Simulation summary

With DFT-PBEsol, we obtain for LuTaO4 (#2) a volume of 11.6 Å³/atom. As measured, LuTaO4 (P2/c) has a volume of 11.92 Å³/atom (diffraction).
Calculations on LaMgBeH7 (#1) with DFT (r2SCAN) yield a volume of 9.7 Å³/atom.
Calculations on BiNiO(AsO4) (P-1) with DFT-PBE yield a volume of 13.6 Å³/atom. When it is measured, the volume is 12.98 Å³/atom (diffraction).
With DFT (r2SCAN), we obtain for Cs2TlSrBr5 (#6) a volume of 44.1 Å³/atom.
With DFT-PBE, we obtain for Si(SeO3)2 (#14) a volume of 13.7 Å³/atom.
Calculations on GdMg5Bi4 (#164) with r²SCAN+rVV10 yield a volume of 28.4 Å³/atom.
With r²SCAN+rVV10, we obtain for HgSe (P42/m) a volume of 30.0 Å³/atom. In experiments on HgSe (F-43m), the volume is 27.98 Å³/atom (diffraction).
With DFT (r2SCAN), we obtain for Sr2HgAs2 (#72) a volume of 29.4 Å³/atom.
With DFT (r2SCAN), we obtain for Mn6Ru2Cu (I4/mmm) a volume of 13.6 Å³/atom.
Calculations on Tl2Cu6Te7 (Immm) with DFT (r2SCAN) yield a volume of 25.6 Å³/atom.
Calculations on Ti2Ni3Si (P63/mmc) with DFT (r2SCAN) yield a volume of 12.4 Å³/atom.
With DFT (r2SCAN), we obtain for TlScSe2 (P63/mmc) a volume of 26.4 Å³/atom.
Calculations on CsGa4As3S2 (#115) with r²SCAN+rVV10 yield a volume of 24.0 Å³/atom.
Calculations on PbGeS3 (#14) with DFT (r2SCAN) yield a volume of 26.0 Å³/atom.
With DFT (r2SCAN), we obtain for WOs2B (#62) a volume of 12.4 Å³/atom.
With r²SCAN+rVV10, we obtain for CsVTe2 (#93) a volume of 38.3 Å³/atom.